First-principles data

Compound & Symmetry & experiment & Method & Result \\
\hline
CrO(SO$_4$) & P$\bar{1}$ & - & r²SCAN+U & computed direct band gap 0.52 eV \\
cesium hafnium fluoride (Cs$_2$HfF$_6$) & Cmcm & - & HSE & computed direct band gap 8.87 eV \\
RbSiF$_5$ & I4/mmm & - & HSE & computed direct band gap 9.13 eV \\
silver iodide (AgI) & Fm$\bar{3}$m & AgI (wurtzite, P63mc): band gap 2.8 eV (300 K) & HSE & computed direct band gap 3.55 eV \\
Sb$_3$O$_4$F & P2/c & - & HSE & computed direct band gap 3.75 eV \\
gallium aluminum arsenide (GaAl$_3$As$_4$) & P$\bar{4}$m2 & Ga0.25Al0.75As (alloy, F-43m): smallest direct gap 2.42 eV (300 K, Schottky barrier photoresponse) & HSE & computed direct band gap 2.07 eV \\
Li2TiS3 & C2/m & - & HSE & computed direct band gap 1.79 eV; theoretical density 2.69 g/cc; decomposition energy (negative if stable) -34 meV/atom \\
lithium scandium titanium oxide (LiScTiO$_4$) & P1 & - & r²SCANh & computed direct band gap 4.75 eV; theoretical density 3.60 g/cc \\
CuAuI4 & P42/mcm & - & HSE & computed direct band gap 1.15 eV; theoretical density 3.71 g/cc; decomposition energy (negative if stable) 10 meV/atom \\
SbAsF$_8$ & P1 & - & HSE & computed direct band gap 6.07 eV \\
LaBS$_3$ & Pna2$_1$ & band gap 2.9 eV (powder, diffuse reflectance) & HSE & computed direct band gap 3.49 eV \\
Y$_2$O$_2$Te & I4/mmm & - & HSE & computed direct band gap 3.03 eV \\
NaYCl4 & P2/m & - & HSE & computed direct band gap 5.50 eV \\
calcium gallium arsenide (CaGa$_2$As$_2$) & R$\bar{3}$m & - & r²SCAN & computed direct band gap 0.22 eV \\
BaNiC2 & I-4m2 & - & HSE & computed direct band gap 1.17 eV \\
lithium silver iron fluoride (LiAgFeF$_6$) & P4$_2$nm & - & r²SCANh & computed direct band gap 1.75 eV; theoretical density 4.39 g/cc \\
HgSc2Se4 & Fd-3m, no. 227 & - & HSE & computed direct band gap 0.54 eV \\
thallium silver telluride (TlAgTe) & Pnma & - & HSE & computed direct band gap 1.22 eV \\
BAsH$_2$ & P2$_1$3 & - & HSE & computed direct band gap 4.24 eV \\
YSn$_2$IF$_6$ & R$\bar{3}$m & - & HSE & computed direct band gap 3.48 eV; theoretical density 3.90 g/cc; decomposition energy (negative if stable) 10 meV/atom \\
Cu2Cd3Se4 & P-4m2 & - & HSE & computed direct band gap 0.32 eV \\
lithium nickel vanadium fluoride (LiNiVF$_6$) & P4$_2$nm & - & GGA-PBE & computed direct band gap 0.34 eV \\
Na4Al3Si3O12(O2) & C2 & - & GGA-PBEsol & computed direct band gap 0.22 eV \\
magnesium selenide (MgSe) & P4$_2$/mnm & MgSe (halite type, Fm-3m): density 4.27 g/cm³; MgSe (zincblende, F-43m): band gap 4.0 eV & HSEsol & computed direct band gap 3.54 eV; theoretical density 3.17 g/cc \\
potassium aluminum hydride (KAlH$_4$) & C2/c & KAlH4 (Pnma): density 1.24 g/cm³ & HSE & computed direct band gap 5.79 eV; theoretical density 1.28 g/cc; decomposition energy (negative if stable) 9 meV/atom \\
Cs5I4Br & P4/m & - & HSE & computed direct band gap 5.03 eV \\
sodium mercury fluoride (NaHgF$_4$) & I$\bar{4}$m2 & - & HSE & computed direct band gap 2.43 eV; theoretical density 4.96 g/cc \\
calcium lead titanium oxide (CaPbTi$_2$O$_6$) & I4mm & - & r²SCAN & computed direct band gap 2.72 eV \\
KHClF & Ima2 & - & HSE & computed direct band gap 6.54 eV \\
potassium zinc chloride (K$_2$ZnCl$_4$) & P2$_1$ & - & GGA-PBE & computed direct band gap 4.53 eV \\
Ac$_4$Te$_5$S & P2$_1$/m & - & HSE & computed direct band gap 1.09 eV \\
AgLuTe2 & P3m1 & - & HSE & computed direct band gap 2.46 eV \\